First-principles data

zinc-blende CdSe in F-43m
functional: DFT-PBEsol
volume: 28.0 Å³/atom
observed: CdSe (P63mc): volume = 28.05 Å³/atom (diffraction)

Ta2O5 in Pmmn
functional: PET-MAD-S 1.6 (machine-learned potential)
volume: 13.8 Å³/atom
observed: Ta2O5 (Pmmm): volume = 12.73 Å³/atom (diffraction)

Cs2ZnCdCl3Br3 in P3m1
functional: PET-OMAD-S (machine-learned potential)
volume: 30.7 Å³/atom

rock-salt LaS in Fm-3m, No. 225
functional: DFT-PBEsol
volume: 24.4 Å³/atom
observed: volume = 25.08 Å³/atom (diffraction)

ferroelectric LiTaO3 in R3c
functional: DFT (LDA)
volume: 10.2 Å³/atom
observed: volume = 10.56 Å³/atom (diffraction)

Sr3CaAl6O13 in R3m, No. 160
functional: DFT-PBEsol
volume: 15.8 Å³/atom

K2AlF5 in P4/mmm, No. 123
functional: DFT-r2SCAN
volume: 16.0 Å³/atom
observed: volume = 16.45 Å³/atom (diffraction)

Ca2NH in P-3m1, No. 164
functional: MACE-MPA-0 (machine-learned potential)
volume: 16.9 Å³/atom
observed: Ca2NH (Fd-3m): volume = 16.28 Å³/atom (293 K, diffraction)

Al6As5P in P31m, No. 157
functional: r²SCAN+D3(BJ)-ATM
volume: 22.2 Å³/atom

ilmenite-type LiAsO3 in R-3
functional: SCAN
volume: 9.4 Å³/atom
observed: volume = 9.48 Å³/atom (diffraction)

YScAl2N4 in Pmm2, No. 25
functional: DFT-PBE
volume: 10.9 Å³/atom

In3GaScAlN6 in Cm, No. 8
functional: DFT-PBEsol
volume: 13.7 Å³/atom

AlVSe2S2 in Pm, No. 6
functional: PBE+D3(BJ)
volume: 19.0 Å³/atom

ordered Cs0.75K0.25 in Fm-3m, No. 225
functional: DFT-r2SCAN
volume: 107.8 Å³/atom

MoGeSi in P21/m
functional: DFT-PBE
volume: 15.1 Å³/atom

Ru2GaBi in P21
functional: PET-OMat-S (machine-learned potential)
volume: 17.1 Å³/atom

ordered Ba0.5Sr0.25Ca0.25TiO3 in I4/mmm, No. 139
functional: DFT (LDA)
volume: 11.7 Å³/atom

ordered InTe0.5Se0.5 in R3m, No. 160
functional: PBE+D3(BJ)
volume: 32.0 Å³/atom

BaSrHf2O6 in Cmmm
functional: DFT-r2SCAN
volume: 14.2 Å³/atom

α-BeCl2 in Ibam, No. 72
functional: PET-OMAD-S+D3(BJ) (machine-learned potential)
volume: 20.7 Å³/atom
observed: volume = 22.58 Å³/atom (diffraction)

InSn in P4/mmm
functional: DFT-r2SCAN
volume: 27.1 Å³/atom

MgOsO3 in R-3c, No. 167
functional: AM05
volume: 10.3 Å³/atom

HgZnSe2O8 in Pm
functional: PW91
volume: 13.5 Å³/atom

SnMoS4 in Cm
functional: PBE+D3(BJ)
volume: 19.6 Å³/atom

LaAu2 in P6/mmm, No. 191
functional: DFT-PBEsol
volume: 23.1 Å³/atom

Al8Te2Se3S3 in P3m1
functional: PBE+D3(BJ)+SOC
volume: 24.7 Å³/atom

CaSnO2 in P4mm, No. 99
functional: MACE-MPA-0 (machine-learned potential)
volume: 19.1 Å³/atom

ReO3 in R-3m
functional: DFT-PBEsol
volume: 13.1 Å³/atom
observed: ReO3 (Pm-3m): volume = 13.02 Å³/atom (diffraction)

Li6CdBr8 in Fm-3m
functional: SevenNet-l3i5+D3(BJ) (machine-learned potential)
volume: 21.6 Å³/atom

MgCN2 in C2/m, No. 12
functional: PET-MAD-S 1.6 (machine-learned potential)
volume: 10.9 Å³/atom

Sr4PdPb in Pmn21, No. 31
functional: PET-OMat-S (machine-learned potential)
volume: 37.4 Å³/atom

ordered Mg0.5Zn0.5S0.5Se0.5 in P3m1, No. 156
functional: PBE+D3(BJ)
volume: 22.5 Å³/atom